Computed values

- hexagonal GeHf (P6_3/mmc): r²SCAN cell volume per atom 20.7 Å³ per atom
- B1 chromium(III) nitride: r²SCAN (remark: not the ground state) magnetic moment per atom 1.47 μ_B/atom
- monoclinic HfNb2S8Zr (P2/m): LDA (remark: doubtful: it includes the strain energy of another functional's geometry) formation enthalpy -1.42 eV/atom
- orthorhombic hafnium germanate (Cmmm): PBE0@PBE calculated band gap E_g 4.17 eV
- triclinic BiGaSb2Se6 (P1), (2,2) superlattice: MACE-MPA-0 (machine-learned potential) cell volume per atom 31.7 Å³ per atom
- cubic AlCNi3 (Pm-3m): LAK near-Fermi-level density of states (DOS, window half-width ≈ 0.4 eV) 0.427 states/eV per atom
- platinum(IV) selenide, 2D form, bilayer, parallel stacking, Se over Se: PBE+D3(BJ) unit-cell edge length a 3.707 Å, nearest-neighbor distance averaged over all atoms 2.516 Å, thickness d from the bottommost to the topmost atom 8.822 Å, spacing d between monolayer centers in the bilayer 6.175 Å
- monoclinic CoNi2PdPt (Pc), (2,2) superlattice: GGA-PBEsol cell volume per atom 12.4 Å³ per atom
- 2H-AlAuO2 (P6_3/mmc): SevenNet-0 (machine-learned potential) formation enthalpy -1.91 eV/atom
- trigonal K2PPb2Sb (P3m1): GGA-PBE harmonic mean of the directional hole effective masses 0.237 m₀
- trigonal Cu2GaO4Sc (P-3m1), (1,1) superlattice: GGA-PBEsol (remark: doubtful) harmonic mean of the directional hole effective masses 1.044 m₀
- Sc2TaNbRu2Fe2 (Pma2), 2 + 2 superlattice: LDA near-Fermi-level density of states (DOS, window half-width ≈ 0.4 eV) 0.488 states/eV per atom
- tantalum(IV) selenide, 2D form: GGA-PBEsol near-Fermi-level density of states (DOS, window half-width ≈ 0.2 eV) 0.793 states/eV per atom
- high cristobalite (silicon(IV) oxide): GGA-PBEsol calculated band gap E_g 5.47 eV; vs measured: SiO2 (P3121): band gap 8.6 eV (XPS valence edge plus core-level electron energy loss onset)
- tetragonal NbRu4TaTi2 (P4/mmm), (1,1) superlattice: MACE-MPA-0 (machine-learned potential) second-order elastic constant C44 54.04 GPa
- BiSbTe3, sheet, two layers, parallel, Te over Te: PBE+D3(BJ) (remark: doubtful) conduction band minimum below the vacuum level 4.24 eV